{"formula": "Ge1 Hg1 Mn2 O6", "sg": "R3", "xc": "r²SCAN", "volume per atom [A^3/atom]": 11.0}
{"formula": "Ba1 Cd1 Ga2 Pt1", "sg": "I-4m2", "xc": "PET-OMat-S (machine-learned potential)", "volume per atom [A^3/atom]": 23.8}
{"formula": "C8H4N2", "sg": "P21/c", "case": "at p = 1.5 GPa", "xc": "HSE06+D3", "volume per atom [A^3/atom]": 10.3, "experimental value": "C8H4N2 (P21/c) at ambient pressure: volume 11.77 Å³/atom (293 K, diffraction)"}
{"formula": "Au1 Rb1 Te2 Zn1", "sg": "Cmme", "case": "-1.2% equibiaxial strain in (010)", "xc": "CHGNet 0.3.0 (machine-learned potential)", "volume per atom [A^3/atom]": 35.1}
{"formula": "Ag1 Sc1 Te2", "sg": "I-42d", "xc": "r²SCAN", "volume per atom [A^3/atom]": 34.1}
{"formula": "Al1 B1 Cu4 Ga2 S8", "sg": "C2", "xc": "PBEsol", "volume per atom [A^3/atom]": 17.0}
{"formula": "Cu3 O5 Sr2", "sg": "Cmmm", "xc": "r2SCAN+SOC", "volume per atom [A^3/atom]": 13.1}
{"formula": "Au2 Mo1", "sg": "P6/mmm", "xc": "MACE-MPA-0 (machine-learned potential)", "volume per atom [A^3/atom]": 17.0}